Calculated properties

W2C in I4/mcm was studied in MS-PBEl, where its density of states within about 0.4 eV of the Fermi level equals 0.512 states/eV per atom.
Within PET-MAD-S 1.6+D3(BJ) (machine-learned potential), Mg2Cd3S2Te3 in Imm2 is found to have a shear modulus (Hill average) of 14.56 GPa, a Young's modulus (Hill average) of 39.47 GPa, a Poisson's ratio (Hill average) of 0.356, a longitudinal speed of sound in a polycrystal of 3.725 km/s, a transverse speed of sound in a polycrystal of 1.763 km/s and an elastic Debye temperature of 191.1 K.
MgHg2O3 in Pmm2 was studied in PBEsol, where its lowest optical phonon at the zone centre (negative if imaginary) equals 18.12 cm⁻¹.
Within r2SCAN+D3(BJ), BaSiF6 in Fm-3m (ε_biax = +4.5% in the (001) plane) is found to have a volume of 21.1 Å³ per atom. In experiments on unstrained BaSiF6 (R-3m), the volume is 13.08 Å³/atom (diffraction).
LiBa2AgSb2 in P-6m2 was studied in mTASK, where its hole mass (harmonic mean over directions) equals 0.146 m_e.
Within revTPSS, VS2 in P63/mmc (same cell size and shape as NbS2) is found to have a largest spin moment on one atom of 1.047 μB.
Hf3Sn in Pm-3n was studied in PET-OMat-S (machine-learned potential), where its lowest optical phonon at the zone centre (negative if imaginary) equals 68.02 cm⁻¹.
ordered HgGa0.5Al0.5 in C2/m was studied in PBEsol, where its formation energy equals 0.04 eV per atom.
Be2Zn3S2Se3 in R3m was studied in PET-OMAD-S (machine-learned potential), where its bulk modulus equals 72 GPa.
Within vdW-DF2, ZrSn5O3 in P31m is found to have a volume of 26.6 Å³ per atom.
Within PBEsol, BaLaPt4 in F-43m is found to have a formation energy of -0.90 eV per atom.
Within WC, AuCu6Si in P-6m2 (remark: doubtful) is found to have a density of states within about 0.2 eV of the Fermi level of 0.336 states/eV per atom.
Ba2HgO2Cl2 in C2/m was studied in r2SCAN, where its lowest optical phonon at the zone centre (negative if imaginary) equals 71.40 cm⁻¹, its mean electronic relative permittivity equals 3.373 and its long-wavelength refractive index (mean over directions) equals 1.837.
Within PBEsol, CaAgBiO4 in I-4 is found to have a volume of 19.8 Å³ per atom.
Within vdW-DF3-opt2, WZrGe2 in P-6m2 (remark: doubtful) is found to have a density of states within about 0.2 eV of the Fermi level of 0.566 states/eV per atom.
Within r2SCAN, CaMgCd2O4 in Cmmm is found to have an electron effective mass of 0.22 electron masses.
AlGa2 in Fd-3m was studied in PBEsol, where its density of states within about 0.2 eV of the Fermi level equals 0.398 states/eV per atom, its elastic constant C11 equals 56.77 GPa, its elastic constant C12 equals 59.21 GPa and its elastic constant C44 equals -13.15 GPa.
Within PBEsol, Cs2TeI6 in Fm-3m is found to have a volume of 43.4 Å³ per atom.
Within r2SCAN, SnZn3SSe3 in Pmm2 is found to have a density of 4.858 g/cm³, a mean distance to the nearest neighbour of 2.484 Å, a lattice constant a of 3.993 Å, a lattice constant b of 9.112 Å, a lattice constant c of 5.485 Å and a mean distance from the Sn site to its 4 nearest neighbours of 2.876 Å.
Cd2ZnTe3 in P3m1 was studied in PBEsol, where its lowest optical phonon at the zone centre (negative if imaginary) equals 26.85 cm⁻¹, its mean lattice thermal conductivity at 300 K equals 4.604 W/(m K), its lattice thermal conductivity across the c axis at 300 K equals 4.571 W/(m K), its lattice thermal conductivity along the c axis at 300 K equals 4.669 W/(m K) and its mean lattice thermal conductivity at 300 K with a single isotope of each element equals 4.697 W/(m K).
MgGa2SiN4 in I-42m (ε_biax = -3% in the (001) plane) was studied in PBEsol+D3(BJ), where its computed band gap equals 3.06 eV.
Within LAK, CsLiTeBr6 in P312 (remark: doubtful) is found to have a hole mass (harmonic mean over directions) of 6.962 m_e.
Within PET-MAD-S 1.6 (machine-learned potential), MgV4InN2 in P-6m2 is found to have a shear modulus (Hill average) of 62.33 GPa, a Young's modulus (Hill average) of 159.7 GPa, an elastic constant C11 of 189.2 GPa, an elastic constant C12 of 61.41 GPa, an elastic constant C13 of 94.71 GPa and an elastic constant C33 of 229.4 GPa.
Within MACE-MPA-0 (machine-learned potential), BeCd4S5 in I-4 (at 2 GPa) is found to have a volume of 22.4 Å³ per atom.
Nb4Rh4SbAs3 in P-43m was studied in r2SCAN+rVV10, where its volume equals 18.0 Å³ per atom.
Mo2GaC in R3m was studied in rev-vdW-DF2, where its density of states within about 0.2 eV of the Fermi level equals 0.536 states/eV per atom and its mean Fermi velocity equals 4.461 10⁵ m/s.
BeZn3S4 in P-43m was studied in r2SCAN+D3(BJ)-ATM, where its volume equals 18.0 Å³ per atom.
Hf2HgI2Br2 in C2/m was studied in HSE06 (remark: doubtful: it relaxed to a cell whose proportions differ from the given one's by over 8%), where its computed band gap equals 1.24 eV.
Within r2SCAN+D3(BJ), 1T-TaSe2 in P-3m1 is found to have a lowest optical phonon at the zone centre (negative if imaginary) of 154.5 cm⁻¹.
Within HSE12s, ordered InAs0.25Sb0.75 in R3m is found to have a volume of 33.3 Å³ per atom.
Nb2MnVPt4 in Cmmm was studied in HISS, where its density of states within about 0.2 eV of the Fermi level equals 0.341 states/eV per atom, its spin polarisation near the Fermi level equals -8.68 % and its largest spin moment on one atom equals 4.294 μB.
SrZnB2O5 in C2 was studied in PBEsol, where its static dielectric constant equals 8.5.